Computed values

Calculations on Zn4SeTe2S (Cm, #8) (-0.8% uniaxial strain parallel to [001]) with HSE yield a computed band gap of 1.9 eV.
With r2SCAN+rVV10, we obtain for CaGeCl4 (C2/m) (on the lattice of CaSnCl4) a mean distance to the nearest neighbour of 2.728 Å and a mean distance from the Ge site to its 6 nearest neighbours of 2.726 Å.
Calculations on Sr2CoBiO6 (I4/m, #87) with PET-OMat-S (machine-learned potential) yield a volume of 14 Å³/atom.
Calculations on CaPdBN (P4/nmm, #129) (+2% equibiaxial strain in (110)) with r²SCAN (remark: doubtful) yield an energy relative to the unstrained cell of 9.345 meV/atom.
With MACE-MPA-0 (machine-learned potential), we obtain for CsBi2 (Fd-3m, #227) an energy of formation of -0.3 eV/atom.
With HSE, we obtain for KPN2 (Fd-3m, #227) a volume of 13 Å³/atom.
With r2SCAN+rVV10, we obtain for VPtTe4 (P2/m, #10) (cell parameters taken from TaPtTe4) a density of states within about 0.2 eV of the Fermi level of 0.455 states/eV per atom, a spin polarisation near the Fermi level of 24.69 % and a largest spin moment on one atom of 1.875 μB.
Calculations on H2Hg2O3 (P-3m1, #164) with HSE06+D3(BJ) yield a computed band gap of 0.0 eV.
With HSE, we obtain for Y2Pd3ZnSi4 (P-4m2) (-2% biaxial strain in the (001) plane) (remark: doubtful) an energy relative to the unstrained cell of 2.535 meV/atom.
Measurements on PtTe (P63/mmc) find a volume of 19.93 Å³/atom (diffraction). Calculations on PtTe (P63/mmc, #194) with WC yield a volume of 22 Å³/atom.
With r2SCAN+rVV10, we obtain for Mg2Zn3S2Te3 (R3m) (-3% uniaxial strain along [1-100], other dimensions held) a computed band gap of 1.0 eV.
With MS0, we obtain for K2GeBr4 (I4/mmm, #139) a computed band gap of 1.3 eV.
With GGA-PBEsol, we obtain for BiTl2FeO6 (P1) (spins up-up-down) a largest spin moment on one atom of 3.619 μB and an energy relative to the parallel start of -52.35 meV per Fe atom.
With GGA-PBEsol, we obtain for Ca5Au4Tl (P4/mmm) a density of states within about 0.2 eV of the Fermi level of 0.633 states/eV per atom.
Calculations on ZnHgV2O7 (C2, #5) (C2 ordered phase, 33% dissimilar pairs) with HSE yield a median energy of the optical transitions of 7.132 eV.
Calculations on Ta3TiC2Pb2 (P3m1, #156) with optB86b-vdW yield a computed band gap of 0.0 eV.